Computed values

| Crystal | Space group | System | Theory | Result | experiment |
|---|---|---|---|---|---|
| O3W | Cmcm, no. 63 | - | HSE06@PBE | calculated largest E_g near the Fermi energy 2.959 eV; calculated E_LUMO − E_HOMO 2.959 eV | O3W (phase not stated): band gap 2.7 eV (indirect, approximate) |
| Ag | Fm-3m, no. 225 | (110) slab, 11.7 Å thick film | BLYP | workfunction 3.77 eV | work function 4.25 eV ((110) face) |